DD-r2SCANH with spin-orbit coupling run on YAlO3 (Pnma) finished: excess of the smallest direct bandgap over the fundamental bandgap at the DD-r2SCANH level = 0.00 eV
VASP (PBEsol with hybrid band edges) run on Ga-doped SiGe (5% Ge, [Ga] = 10^18.5 cm⁻³) grown at 700 °C finished: log₁₀ of the valence-band hole concentration in cm⁻³ = 18.35
Our DFT code (r2SCAN) run on GaSb, doped with 10^18.82 cm⁻³ Cd, grown at 550 °C with anion share 0.45 (remark: an upper limit) finished: decimal logarithm of the compensation charge density in cm⁻³ = 12
r2SCAN+rVV10 run on Sc2OsTl (Fm-3m) finished: formation energy from the elements = -0.31 eV per atom
HSE06 hybrid DFT run on tetragonal LiYO2 (I41/amd) finished: calculated direct band gap = 5.95 eV
r2SCAN+rVV10 run on zirconium triselenide (P21/m) finished: atomic volume = 24.1 A^3/atom [measured: volume 23.89 Å³/atom (diffraction)]
r2SCAN+rVV10 run on TlZrTe2 (R3m), spin polarisation off finished: atomic volume = 30.2 A^3/atom
RPBE run on Os/Ru(0001) at +1.6% strain, 35 °C, 10 Pa finished: minimum exchange energy with the second layer = -0.17 eV, OH + H reaction barrier = 0.80 eV
Our DFT code (r2SCAN) run on zinc-doped AlSb with a dopant concentration of 10^18.5 cm⁻³, grown at 520 °C and anion share 0.6 finished: log₁₀ of the valence-band hole concentration in cm⁻³ = 18.45, acceptor level measured from the valence-band edge = 0.0334 eV, μ − μ_sat = -0.561 eV
r2SCAN+rVV10 run on B1 cerium monophosphide, (100) surface plane finished: electron work function = 3.39 eV
G0W0 from r2SCAN run on Ag3NbSe4 (P-43m), start: r²SCAN finished: lowest direct QP gap from one-shot GW starting from r2SCAN = 2.85 eV, r2SCAN-based G0W0 direct–fundamental gap difference = 0.38 eV
G0W0 from r2SCAN run on TlSrF5 (C2/c) finished: bandgap calculated with G0W0 = 6.17 eV
r2SCAN meta-GGA run on lithium magnesium borate (C2/c) finished: formation energy from the elements = -2.71 eV per atom
r2SCAN meta-GGA run on iron diantimonide (Pnnm) finished: mass density = 7.84 g/cm^3, E_compound − E_competing phases = 72 meV atom⁻¹, cohesive energy (E_coh) = 3.18 eV per atom, density of states at the Fermi level = 0.20 per eV per atom [measured: density 8.27 g/cm³ (marcasite, from X-ray cell)]
r2SCAN+rVV10 run on CsAu3S2 (P-3m1) finished: formation energy from the elements = -0.52 eV per atom
HSE06+D3 run on GaI (Cmcm) finished: atomic volume = 29.4 A^3/atom